{"compound": "epsilon-Au3In", "method": "DFT (PBEsol)", "density of states within about 0.2 eV of the Fermi energy [states/eV per atom]": 0.306}
{"compound": "Ca4SnPbO8", "space_group": "No. 10", "method": "mBJ", "harmonic mean of the directional hole effective masses [m_e]": 3.106}
{"compound": "Cd2Be2S3Te(11-20) slab", "space_group": "No. 156", "system": "9.8 Å thick layer", "method": "DFT (PBE)", "calculated E_gap [eV]": 1.39}
{"compound": "Mo2SeS3", "space_group": "No. 8", "system": "freestanding sheet, 1-layer-thick film", "method": "PBE+D3(BJ)", "calculated E_gap [eV]": 1.70, "observed": "Mo2SeS3 (alloy, P63/mmc): optical gap 1.79 eV (1 layer, photoluminescence)"}
{"compound": "TaW2MoN4", "space_group": "Amm2", "method": "SCAN", "density of states within about 0.4 eV of the Fermi energy [states/eV per atom]": 0.409}
{"compound": "TaWS2Se2", "space_group": "No. 187", "method": "rev-vdW-DF2", "density of states within about 0.4 eV of the Fermi energy [states/eV per atom]": 0.369}
{"compound": "magnesium germanium nitride(11-20) slab", "space_group": "No. 156", "system": "6.4 Å thick layer", "method": "PBE0@PBE", "VBM depth below vacuum [eV]": 6.33}
{"compound": "GaAlN2", "space_group": "No. 156", "system": "Mn_{Al} (site 2 of 3), 1 out of 12", "method": "DFT (r2SCAN)", "substitution energy [eV]": 3.36}
{"compound": "Tl3AsSe2S", "space_group": "Cm", "system": "(010) surface, 14.4 Å film", "method": "DFT (r2SCAN)", "EA [eV]": 3.44}
{"compound": "As3SbSeTe5", "space_group": "No. 1", "method": "DFT (PBEsol)", "cell length a [angstrom]": 4.059, "unit-cell edge length b [angstrom]": 7.016, "c-axis lattice parameter [angstrom]": 9.967}
{"compound": "chalcopyrite copper indium selenide(110) slab", "system": "4.1 Å thick layer", "method": "DFT (LDA)", "VBM depth below vacuum [eV]": 5.62, "observed": "CuInSe2 (I-42d): ionisation energy 5.65 eV (single crystal, (011) face, photoelectron spectroscopy)"}
{"compound": "Ge2SeTe", "space_group": "Cm", "system": "(010) surface, 6.1 Å film", "method": "DFT (r2SCAN)", "EA [eV]": 4.29}
{"compound": "RbTiPBr2(11-20) slab", "space_group": "No. 187", "system": "4.2 Å thick layer", "method": "DFT (PBE)", "EA [eV]": 2.68}
{"compound": "Ni2GeSi(100) slab", "space_group": "No. 31", "system": "10.1 Å thick layer", "method": "DFT (PBE)", "workfunction [eV]": 4.47}
{"compound": "W4Se7Te", "space_group": "No. 156", "method": "PBE+D3(BJ)", "calculated largest gap near EF [eV]": 0.706, "calculated E_LUMO − E_HOMO [eV]": 0.706}
{"compound": "Ge3BrI5", "space_group": "No. 156", "system": "In_{Ge} (site 2 of 3), with 16.7% indium", "method": "r²SCAN+rVV10", "cell length a [angstrom]": 4.197, "c-axis lattice parameter [angstrom]": 20.58, "⟨d⟩ from the doped site to its 6 NNs [angstrom]": 3.093, "ΔV/V (per-atom volumes) [%]": 0.928}
{"compound": "GeSiN2O(100) slab", "space_group": "No. 4", "system": "14.4 Å thick layer", "method": "DFT (PBE)", "VBM depth below vacuum [eV]": 6.95}
{"compound": "MgHg2Te3(100) slab", "space_group": "No. 119", "system": "9.2 Å thick layer", "method": "PBE+D3(BJ)", "remark": "doubtful: it includes the strain energy of another functional's geometry", "specific surface energy [J/m²]": 0.32}
{"compound": "LuZr(010) slab", "space_group": "No. 8", "system": "8.2 Å thick layer", "method": "PET-OMat-S (machine-learned potential)", "specific surface energy [J/m²]": 1.23}
{"compound": "Sn2Si3C4Ge(11-20) slab", "space_group": "No. 156", "system": "5.2 Å thick layer", "method": "DFT (r2SCAN)", "calculated E_gap [eV]": 0.00}
{"compound": "scotlandite (lead sulphite)", "method": "DFT (PBEsol)", "cell volume per atom [Å³ per atom]": 14.5, "observed": "volume 14.77 Å³/atom (diffraction)"}
{"compound": "Fe2PCl", "space_group": "P4mm", "method": "rev-vdW-DF2", "cell volume per atom [Å³ per atom]": 16.7}
{"compound": "Cs2PtH6(110) slab", "space_group": "No. 225", "system": "6.3 Å thick layer", "method": "DFT (PBEsol)", "geometric slab thickness excluding atomic radii [angstrom]": 5.053, "minimum nearest-neighbour distance [angstrom]": 1.628}
{"compound": "WTi3N4", "space_group": "P-3m1", "system": "neutral Ti vacancy (site 2 of 2), 32-atom cell, from the pure elements", "method": "PET-OMat-S (machine-learned potential)", "E_form [eV]": 2.79}
{"compound": "caesium silver antimony chloride double perovskite", "method": "DFT (PBEsol)", "cell volume per atom [Å³ per atom]": 29.5, "observed": "volume 30.32 Å³/atom (213 K, diffraction)"}
{"compound": "Al5P2As3", "space_group": "No. 119", "method": "DFT (PBEsol)", "εs": 11.1}
{"compound": "BAl2As2Sb(100) slab", "space_group": "No. 44", "system": "7.8 Å thick layer", "method": "PBE+D3(BJ)", "VBM depth below vacuum [eV]": 5.21}
{"compound": "ScInSi2O7", "space_group": "No. 5", "system": "Cd_{In}, 1 out of 4", "method": "PBE0", "calculated largest gap near EF [eV]": 4.931, "calculated E_LUMO − E_HOMO [eV]": 1.089, "total spin moment ms of the cell [μB]": 1, "maximum local spin moment [μB]": 0.195}
{"compound": "pre-perovskite lead(II) titanate", "space_group": "No. 87", "system": "Bi_{Pb}, 1 out of 8", "method": "DFT (PBE)", "cell length a [angstrom]": 12.60, "c-axis lattice parameter [angstrom]": 3.818, "⟨d⟩ from the doped site to its 5 NNs [angstrom]": 2.330, "ΔV/V (per-atom volumes) [%]": -0.932}
{"compound": "LaNi2B2C", "space_group": "I4/mmm", "system": "neutral Ni-on-B antisite, 30-atom cell, from the pure elements", "method": "DFT (PBEsol)", "E_form [eV]": 1.93}
{"compound": "hexagonal NiSe", "space_group": "P63/mmc", "system": "neutral Se vacancy, 32-atom cell", "method": "DFT (r2SCAN)", "mean outward relaxation of the nearest neighbours around the defect [angstrom]": 0.159, "greatest distance moved by any host atom [angstrom]": 0.171}
{"compound": "SiGe3S8", "space_group": "No. 5", "method": "PET-OMat-S (machine-learned potential)", "cell volume per atom [Å³ per atom]": 24.6}